Simulation summary

compound, symmetry, case, observed, theory, remark, result
hexagonal titanium orthosilicate, P6_3mc, -, -, GGA-PBE, -, density ρ 1.850 g/cm^3; average nearest-neighbor distance ⟨dNN⟩ 1.662 angstrom; a 5.624 angstrom; c-axis lattice parameter 9.171 angstrom; mean distance between the titanium site and the 4 closest atoms 1.810 angstrom
tetragonal Sn2LaNaO6, P4/mmm, -, -, r²SCAN, -, density ρ 6.220 g/cm^3; average nearest-neighbor distance ⟨dNN⟩ 2.175 angstrom; a 4.025 angstrom; c-axis lattice parameter 8.162 angstrom; mean distance between the tin site and the 6 closest atoms 2.035 angstrom
Au3Zn, Pm-3m, -, -, GGA-PBEsol, -, density ρ 16.76 g/cm^3; average nearest-neighbor distance ⟨dNN⟩ 2.843 angstrom; a 4.021 angstrom; mean distance between the zinc site and the 12 closest atoms 2.843 angstrom
wurtzite AlAs, P63mc, -, AlAs (F-43m): density 3.73 g/cm³ (300 K), GGA-PBE, -, density ρ 3.594 g/cm^3; average nearest-neighbor distance ⟨dNN⟩ 2.480 angstrom; a 4.045 angstrom; c-axis lattice parameter 6.648 angstrom; mean distance between the aluminum site and the 4 closest atoms 2.482 angstrom
TiPt3S4Se4, P2/m, -, -, rVV10, -, density ρ 7.127 g/cm^3; average nearest-neighbor distance ⟨dNN⟩ 2.507 angstrom; a 6.258 angstrom; cell length b 3.657 angstrom; c-axis lattice parameter 10.97 angstrom; conventional unit-cell parameter β 90.69 deg
α-disodium molybdate, -, -1% uniaxial strain parallel to [001], "unstrained Na2MoO4 (cubic, H1_1 type, Fd-3m): density 3.6 g/cm³", r²SCAN, -, density ρ 3.689 g/cm^3; average nearest-neighbor distance ⟨dNN⟩ 1.939 angstrom; shortest bond length from Na to its first coordination sphere 2.353 angstrom; distance from Na to its farthest first-shell neighbor 2.387 angstrom; average lateral strain 0.239 %
trigonal MoHfN2, P-3m1, "P-3m1 chemical order, 8% hetero-pairs", -, r²SCAN, -, density ρ 11.46 g/cm^3; average nearest-neighbor distance ⟨dNN⟩ 2.221 angstrom; a 2.987 angstrom; c-axis lattice parameter 17.02 angstrom
rock salt magnesium monoxide, -, +1% isotropic strain within the (001) plane, "unstrained MgO (periclase, Fm-3m): density 3.56 g/cm³ (listed as specific gravity)", GGA-PBEsol, -, density ρ 3.539 g/cm^3; average nearest-neighbor distance ⟨dNN⟩ 2.092 angstrom; shortest bond length from O to its first coordination sphere 2.092 angstrom; distance from O to its farthest first-shell neighbor 2.126 angstrom; (001) out-of-plane strain -0.596 %
CSi2O6, C2, -, -, GGA-PBE, -, density ρ 2.825 g/cm^3; average nearest-neighbor distance ⟨dNN⟩ 1.499 angstrom; a 7.670 angstrom; cell length b 4.888 angstrom; c-axis lattice parameter 5.149 angstrom; conventional unit-cell parameter β 90.96 deg
rhombohedral AlAuAsBr, R3m, -, -, GGA-PBE, -, density ρ 5.852 g/cm^3; average nearest-neighbor distance ⟨dNN⟩ 2.426 angstrom; a 4.117 angstrom; c-axis lattice parameter 21.97 angstrom; mean first-shell distance at the Br site 2.445 angstrom
monoclinic Mo2NbGeSi5, Cm, -, -, r²SCAN, -, density ρ 6.539 g/cm^3; average nearest-neighbor distance ⟨dNN⟩ 2.620 angstrom; a 12.19 angstrom; cell length b 4.588 angstrom; c-axis lattice parameter 4.609 angstrom; conventional unit-cell parameter β 101.2 deg
Fe2Pd, P-3m1, -, -, GGA-PBEsol, -, density ρ 9.484 g/cm^3; average nearest-neighbor distance ⟨dNN⟩ 2.583 angstrom; a 2.629 angstrom; c-axis lattice parameter 6.379 angstrom; mean distance between the palladium site and the 12 closest atoms 2.634 angstrom
rhombohedral Rb2TeCl3I3, R3m, -, -, GGA-PBEsol, -, density ρ 3.823 g/cm^3; average nearest-neighbor distance ⟨dNN⟩ 2.919 angstrom; a 7.964 angstrom; c-axis lattice parameter 18.64 angstrom; mean distance between the rubidium site and the 12 closest atoms 3.927 angstrom
tetragonal AlFeLu2O6, I4/m, -, -, GGA-PBEsol, not the ground state, density ρ 8.578 g/cm^3; average nearest-neighbor distance ⟨dNN⟩ 1.943 angstrom; a 5.266 angstrom; c-axis lattice parameter 7.382 angstrom; mean distance between the iron site and the 6 closest atoms 1.948 angstrom
M-type yttrium orthotantalate, -, -, "b = 10.922 Å (powder X-ray diffraction, on the paper's own axes); YTaO4 (phase not stated): density 7.5 g/cm³ (Nb-activated phosphor)", GGA-PBEsol, -, density ρ 7.641 g/cm^3; average nearest-neighbor distance ⟨dNN⟩ 1.966 angstrom; a 6.937 angstrom; cell length b 10.90 angstrom; c-axis lattice parameter 5.043 angstrom; conventional unit-cell parameter β 130.4 deg
BaSrHfRuO6, F-43m, -, -, GGA-PBE, -, density ρ 7.362 g/cm^3; average nearest-neighbor distance ⟨dNN⟩ 2.188 angstrom; a 8.152 angstrom; mean distance between the ruthenium site and the 6 closest atoms 2.006 angstrom
inverse perovskite PbSr3O, -, -, a = 5.15 Å (diffraction), GGA-PBEsol, -, density ρ 6.006 g/cm^3; average nearest-neighbor distance ⟨dNN⟩ 2.773 angstrom; a 5.122 angstrom; mean distance between the strontium site and the 2 closest atoms 2.561 angstrom
Sn2Si2SO7, Cm, -, -, r²SCAN, -, density ρ 4.746 g/cm^3; average nearest-neighbor distance ⟨dNN⟩ 1.731 angstrom; c-axis lattice parameter 6.153 angstrom; conventional unit-cell parameter β 124.5 deg; mean first-shell distance at the Sn site 2.284 angstrom
orthorhombic lithium metaniobate, Cmcm, -, "LiNbO3 (trigonal 3m, R3c): density 4.64 g/cm³ (single crystal)", GGA-PBE, -, density ρ 3.432 g/cm^3; average nearest-neighbor distance ⟨dNN⟩ 1.913 angstrom; a 6.607 angstrom; cell length b 7.642 angstrom; c-axis lattice parameter 5.667 angstrom; shortest interatomic distance involving Nb 1.785 angstrom
stannite HgCu2SiTe4, -, -, "density 6.5416 g/cm³ (tetragonal, calculated from X-ray cell), a = 6.092, c = 11.831 Å (stannite, 300 K)", GGA-PBEsol, -, density ρ 6.531 g/cm^3; average nearest-neighbor distance ⟨dNN⟩ 2.585 angstrom; a 6.115 angstrom; c-axis lattice parameter 11.78 angstrom; mean distance between the mercury site and the 4 closest atoms 2.831 angstrom
trigonal HfSi2C3, P3m1, -, -, rev-vdW-DF2, -, density ρ 6.411 g/cm^3; average nearest-neighbor distance ⟨dNN⟩ 1.883 angstrom; a 2.900 angstrom; c-axis lattice parameter 9.624 angstrom; mean first-shell distance at the Hf site 2.255 angstrom
monoclinic InSc3N4, P2_1/m, -, -, r²SCAN, -, density ρ 5.390 g/cm^3; average nearest-neighbor distance ⟨dNN⟩ 2.245 angstrom; a 5.556 angstrom; cell length b 3.226 angstrom; c-axis lattice parameter 10.66 angstrom; conventional unit-cell parameter β 99.67 deg
VMoS5, I4mm, -, -, GGA-PBEsol, -, density ρ 2.467 g/cm^3; average nearest-neighbor distance ⟨dNN⟩ 2.190 angstrom; a 6.170 angstrom; c-axis lattice parameter 10.86 angstrom; mean distance between the sulfur site and the 2 closest atoms 2.233 angstrom
tetragonal SnTiPb2O6, P4/mmm, -, -, GGA-PBEsol, -, density ρ 8.776 g/cm^3; average nearest-neighbor distance ⟨dNN⟩ 2.130 angstrom; a 4.011 angstrom; c-axis lattice parameter 7.961 angstrom; mean distance between the lead site and the 12 closest atoms 2.830 angstrom